Calculations on MoNi2Cu (P4/mmm, #123) with r2SCAN meta-GGA yield a cell volume per atom of 11.9 Å3/atom. Calculations on CoNi5Al9 (R3, #146) with DFT (PBEsol) yield a cell volume per atom of 13.5 Å3/atom. Calculations on SrIn2P2 (C2/m, #12) with DFT-LDA yield a cell volume per atom of 25.2 Å3/atom. Experiment gives SrIn2P2 (P63/mmc) a volume of 25.86 Å³/atom (90 K, diffraction). Calculations on GaSi2GeC3N (Pm, #6) with rev-vdW-DF2 yield a cell volume per atom of 11.2 Å3/atom.